Computed values

Calculations on monoclinic copper(II) fluoride with BEEF-vdW yield a theoretical band gap of 0.86 eV. Calculations on L12-ordered CoPt3 with BLYP yield a G_iso of 65.2 GPa, an E (polycrystalline average) of 175 GPa, an isotropic Poisson's ratio of 0.346, an elastic stiffness coefficient c11 of 259 GPa, an elastic stiffness coefficient c12 of 155 GPa and an elastic stiffness coefficient c13 of 155 GPa. In the lab, it shows a C11 of 297 GPa (L12 ordered (Cu3Au type), single crystal, 300 K, inelastic neutron scattering). With LDA, we obtain for Bi4Si3O12 [I-43d] an enthalpy of formation of -2.31 eV/atom. Calculations on half-Heusler HfPtSn with vdW-DF3-opt2 yield an enthalpy of formation of -0.96 eV/atom. Calculations on BaSn2S5 [Pccn] with r2SCAN+D3 yield an enthalpy of formation of -1.05 eV/atom. Calculations on Cs2Cd3Te4 [Ibam] with B3LYP yield a theoretical smallest direct gap of 2.59 eV. In the lab, Cs2Cd3Te4 (Ibam) shows a band gap of 2.45 eV (single crystal, direct, undoped). Calculations on AlB2-type yttrium diboride [P6/mmm] with r2SCANh yield a cell volume per atom of 12.1 A^3/atom. Measurements on YB2 (P6/mmm) find a volume of 12.12 Å³/atom (diffraction). Calculations on pentatitanium trisilicide [P63/mcm] with MS2 yield a total magnetic moment per atom of 0.00 μB per atom. With an optimally tuned hybrid with spin-orbit coupling, we obtain for yellow-phase CsSnI3 [Pnma] (on the r2SCAN+rVV10 structure) a theoretical band gap of 3.32 eV. With BLYP, we obtain for NdVO4 [I41/amd] (remark: the highest polar mode's) a transverse optical phonon frequency at the Γ point of 763 cm⁻¹. Calculations on alpha-tin monoselenide (structure relaxed with r2SCAN+rVV10) with RPA (remark: from white Sn) yield an enthalpy of formation of -0.51 eV/atom. In the lab, SnSe (Pnma) shows a formation enthalpy of -21.7 kcal/mol (298 K, hot-zone calorimetry). With AM05, we obtain for eitelite Na2Mg(CO3)2 a B_0 of 62 GPa. Experimentally, it has a bulk modulus of 71.1 GPa (single crystal, synchrotron single-crystal XRD in a diamond-anvil cell to 13.7 GPa). With r2SCANh, we obtain for NASICON-type RbTi2(PO4)3 a theoretical smallest direct gap of 4.16 eV. With vdW-DF-cx, we obtain for Ba3Er2P4S16 [Pbcn] an a-axis lattice constant of 18.900 Å, a b-axis lattice constant of 10.157 Å and a lattice parameter c of 12.491 Å. In the lab, it shows a = 19.078, b = 10.241, c = 12.568 Å (293 K, diffraction, on the paper's own axes). With revPBE, we obtain for reedmergnerite (NaSi3BO8) an a-axis lattice constant of 6.938 Å, a b-axis lattice constant of 7.377 Å, a lattice parameter c of 7.608 Å, a unit-cell parameter α of 114.45 deg, a ∠(a, c) of 101.16 deg and an angle between the a and b axes of 106.55 deg. As measured, it has a = 7.839, b = 12.373, c = 6.807 Å (triclinic feldspar, B ordered in T1o, single crystal, 300 K, C-1 setting, single-crystal X-ray diffraction, on the paper's own axes). With r²SCAN, we obtain for skutterudite LaRu4P12 a B_0 of 174 GPa. Experiment gives it a bulk modulus of 172 GPa (powder, high-pressure synchrotron XRD).